DFT results

| Compound | Symmetry | System | Functional | Remark | Calculated band gap [eV] | observed |
|---|---|---|---|---|---|---|
| rhombohedral ordered InP0.6As0.4 (11-20) surface | No. 160 | film 4.2 angstroms in thickness | GGA-PBEsol | - | 1.6 | InP0.6As0.4 (alloy, F-43m): band gap = 0.93 eV (film, 4 K, photoluminescence) |
| orthorhombic TiVGe4 (110) surface | No. 22 | film 4.2 angstroms in thickness | GGA-PBEsol | - | 0.0 | - |
| Mo4Se3STe4 | - | 2D sheet | HSE06 | - | 1.9 | - |
| In6Se5S | Cm | sheet, 1 layer | r2SCAN+D3(BJ) | - | 2.1 | - |
| rhombohedral molybdenum disulfide | - | 2D sheet, 3 ML | HSE06@PBE | - | 1.6 | - |
| TaW | Cmmm | (100) surface, 8.0 Å film | GGA-PBE | - | 0.0 | - |
| BiSbSe3 | - | 2D sheet | HSE06@PBE | - | 1.2 | - |
| SnSi2 | C2/m | (100) surface, 18.5 Å film, hydrogen-capped | GGA-PBE | - | 0.5 | - |
| rhombohedral ordered MgS0.25Se0.75 (11-20) surface | No. 160 | film 6.2 angstroms in thickness | HSE06 | - | 3.7 | - |
| rhombohedral MgAg (10-10) surface | No. 166 | film 3.4 angstroms in thickness | GGA-PBE | - | 0.0 | bulk MgAg (Pm-3m): band gap = 0 eV (metallic, no gap) |
| LaScO3 | R-3c | - | BLYP | - | 4.2 | LaScO3 (Pnma): band gap = 6.0 eV (onset of optical conductivity) |
| HfZrSe4 | P2/c | sheet, 1 layer | rSCAN | - | 0.9 | - |
| cubic potassium hexabromoplatinate(IV) | No. 225 | (111) slab, film 18.3 angstroms in thickness | HSE06@PBE | - | 2.2 | - |
| MgFeClI2Br | - | 2D sheet | GGA-PBEsol | doubtful | 0.0 | - |
| monoclinic Sn3Ge3SeS2Te3 (010) surface | No. 8 | film 18.6 angstroms in thickness | HSE06@PBE | - | 0.8 | - |
| ZrSSe | P3m1 | sheet, 3 layers | HSE06@PBE | doubtful: differences from other cells or methods may come from unequal k-meshes, smearings or other settings | 1.3 | bulk ZrSSe (alloy, P-3m1): band gap = 1.32 eV (optical absorption) |
| Ge2Si5C5 | Cm | - | optB88-vdW | - | 0.0 | - |
| rhombohedral titanium(III) oxide (Ti2O3) | No. 167 | (0001) slab, film 9.2 angstroms in thickness | PBEsol+D3(BJ) | - | 0.0 | bulk Ti2O3 (corundum, R-3c): band gap = 0.2 eV (optical conductivity) |
| ZrTiPt2Se4Te4 | - | sheet | LDA | - | 0.2 | - |
| trigonal InAl2P3 (11-20) surface | No. 156 | film 8.0 angstroms in thickness | PBE0@PBE | - | 2.8 | - |
| PbSn4Se5 | I4/mmm | (110) surface, 9.0 Å film | r2SCAN+rVV10 | - | 0.3 | - |
| beta-gallium(II) sulfide | - | 2D sheet, 1-layer slab | PBE0@PBE | - | 4.0 | GaS (hexagonal layered, P63/mmc): optical gap = 3.02 eV (few layers, film, 2 layers, UV-visible absorption spectroscopy) |
| triclinic RbSb2S4 | No. 2 | - | LDA | - | 1.2 | - |
| orthorhombic Zr3C2N | No. 71 | - | LAK | - | 0.0 | - |
| Li2Zn2PAs | R3m | (11-20) surface, 6.2 Å film | HSE06 | - | 1.4 | - |
| SrAl2Si2 | P-3m1 | - | LDA (VWN) | - | 0.0 | - |
| cubic ordered Ta3Sn0.5Si0.5 | No. 200 | - | r²SCAN | - | 0.0 | - |
| orthorhombic PdSn4 (001) surface | No. 68 | film 6.4 angstroms in thickness | r²SCAN | - | 0.0 | - |
| zincblende Sn0.5Ge0.5 (110) surface | - | 4.3-Å-thick slab passivated with hydrogen | GGA-PBEsol | - | 1.5 | - |
| tetragonal W2Mo (001) surface | No. 139 | film 4.7 angstroms in thickness | LDA | - | 0.0 | - |
| silica (SiO2) | - | (0001)-cut slab, with a thickness of about 7 Å | GGA-PBE | - | 3.7 | - |
| tetragonal MoGeSi (100) surface | No. 107 | film 6.6 angstroms in thickness | optB88-vdW | - | 0.0 | - |